Simulation summary

MS-PBEl predicts that TaNb6Au (space group Amm2) has a calculated bandgap of 0.00 eV.

In the lab, ZnTe (P63mc) shows a band gap of 2.3 eV (nanostructure, micro-photoluminescence of single nanowires at room temperature). GW (G0W0 from PBE) gives wurtzite ZnTe a calculated bandgap of 2.28 eV.

AM05 gives In$_5$Ga$_2$As$_7$ (space group R3m) a calculated bandgap of 0.00 eV.

DFT (r2SCAN) predicts that Zn$_3$Pb$_2$S$_4$Se (space group I$\bar{4}$m2) (on the lattice of Zn3Hg2S4Se) (remark: doubtful: the gap is so narrow that the bands may be crossed or inverted) has a calculated bandgap of 0.09 eV.

PBEsol+DMFT predicts that Sr$_2$CuSb$_2$O$_8$ (space group C2/m) has a calculated bandgap of 2.90 eV.

Experiment gives SnS2 (P-3m1) at ambient pressure a band gap of 2.2 eV (298 K, direct). DFT (PBEsol) gives SnS$_2$ (space group Fd$\bar{3}$m) (at 3 GPa) a calculated bandgap of 0.89 eV.

DFT (r2SCAN) gives La4Ni3PtO10 (space group P-1) a calculated bandgap of 0.66 eV.

HSE06+D3 gives C6FI2N3O6 (space group C2) (+2% uniaxial strain along [001], other dimensions held) a calculated bandgap of 3.20 eV.

DFT (PBEsol) predicts that In$_7$GaP$_2$As$_6$ (space group Pmm2) (+1% biaxial strain in the (001) plane) has a calculated bandgap of 0.00 eV.

hybrid DFT (HSE06) predicts that Cu$_2$PbSnSeTe$_3$ (space group Ama2) has a calculated bandgap of 0.96 eV.

DFT (PBEsol) gives Ir3Al (space group I4/mcm) a calculated bandgap of 0.00 eV.

hybrid DFT (HSE06) predicts that ordered Hg$_{0.2}$Mg$_{0.8}$S (space group I$\bar{4}$) has a calculated bandgap of 3.45 eV.

DFT-LDA predicts that CdTe$_2$O$_5$ (space group C2/c) has a calculated bandgap of 1.98 eV.

r2SCAN0 gives Cs$_2$SeCl$_2$Br$_4$ (space group I4/mmm) a calculated bandgap of 3.53 eV.

TPSSh gives NaMoIn$_2$F$_6$ (space group P4/mmm) (P4/mmm order with 33% unlike pairs) a calculated bandgap of 1.98 eV.

hybrid DFT (HSE06) gives Al$_7$P$_2$As$_3$Bi$_2$ (space group R3m) (+1.6% biaxial strain in the (0001) plane) a calculated bandgap of 0.39 eV.